HfCoGe2Si2 [R3m] by WC => calculated band gap 0.00 eV
Cd3Br4Cl2 [P-1], -2.4% equibiaxial strain in (100) by PBE0@PBE => calculated band gap 4.88 eV
HT-clinoenstatite MgSiO3, -0.75% equibiaxial strain in (001) by HSE06@PBE => calculated band gap 6.36 eV; vs observed: unstrained MgSiO3 (enstatite, Pbca): band gap 8.8 eV (300 K, normal-incidence specular reflectance)
In2SeS, sheet by HSE06@PBE => calculated band gap 2.21 eV
wurtzite GaAs [P63mc] by GW (G0W0 from PBE) => calculated band gap 0.58 eV; vs observed: GaAs (phase not stated): band gap 1.43 eV (near room temperature)
MgCdZn2S4 [Pm] by rSCAN => calculated band gap 2.50 eV
Tl3NbSe4 [I-43m], -2% equibiaxial strain in (110) by PW91 => calculated band gap 1.98 eV
cubic Cs2NaSbCl6 by GW (G0W0 from PBE) => calculated band gap 4.87 eV
AuFeSe2 [R3m] by SCAN => calculated band gap 0.00 eV
Cs2ScTlCl6 [Fm-3m], +1.6% equibiaxial strain in (001) by hybrid DFT (HSE06) => calculated band gap 4.67 eV
cubic CsSnBr3 [Pm-3m], -1.2% biaxial strain in the (111) plane by hybrid DFT (HSE06) => calculated band gap 0.51 eV
Pt3Zn3AlGe [Amm2], in the Pt3Zn3AlSn lattice by PW91 => calculated band gap 0.00 eV
Ba2Si3C [R32] by DFT (PBE) => calculated band gap 0.00 eV
Li2Ta2P3Cl3 [Amm2] by WC => calculated band gap 0.00 eV
In2Si2O7 [C2/m], +2.4% uniaxial strain along [100], other dimensions held by HSE06@PBE => calculated band gap 4.50 eV
Ge4ScBi3Te10 [Pm], -0.75% equibiaxial strain in (001) by r2SCANh (remark: doubtful: the step to a band edge, which was taken from another method's bands, may not hold here) => calculated band gap 1.08 eV
Al2BP3 [C222] by DFT (r2SCAN) => calculated band gap 1.29 eV
ordered GeSe0.25Te0.75 [C2/m], pressurized to 2 GPa by HSE06@PBE => calculated band gap 0.41 eV
ordered Sc0.75In0.25N [Cmmm] by DFT (LDA) => calculated band gap 0.63 eV
LiAlMn4Se8 [F-43m] by WC (remark: not the ground state) => calculated band gap 0.00 eV
AsTe [Fm-3m], -1% equibiaxial strain in (001) by revTPSS => calculated band gap 0.00 eV
La2Ni8InGa [P-6m2] by DFT (PBEsol) => calculated band gap 0.00 eV
1T-HfSe2, +0.75% equibiaxial strain in (0001) by r2SCAN0 => calculated band gap 1.85 eV; vs observed: unstrained HfSe2 (CdI2-type layered hexagonal, P-3m1): band gap 1.22 eV (single crystal, 300 K, optical absorption)
Ni7Al2Ga2 [P-6m2] by DFT (PBEsol) => calculated band gap 0.00 eV
NaLaHf2O6 [I-42m], +1% uniaxial strain along [001] by DFT (PBE) => calculated band gap 4.17 eV
hexagonal La2O3, +0.75% [1-100] uniaxial strain by HSE06@PBE => calculated band gap 5.65 eV; vs observed: unstrained La2O3 (P-3m1): band gap 5.4 eV
ordered W0.5Mo0.5O3 [Pm], -1.5% equibiaxial strain in (001) by PBE0@PBE => calculated band gap 3.46 eV
ordered RuGe0.25Si0.75 [R3], -1.2% [0001] uniaxial strain by HSE06@PBE => calculated band gap 0.30 eV
ordered Hg0.5Cd0.5Se [P63mc], in the HgZnSe2 lattice by hybrid DFT (HSE06) => calculated band gap 0.81 eV
CuSn3O4 [P4mm], +2% equibiaxial strain in (001) by vdW-DF-cx => calculated band gap 0.00 eV
BaSnO2S [P4/mmm], pressurized to 4 GPa by DFT (r2SCAN) => calculated band gap 0.00 eV
Li3As [P6/mmm] by HSE06@PBE => calculated band gap 1.50 eV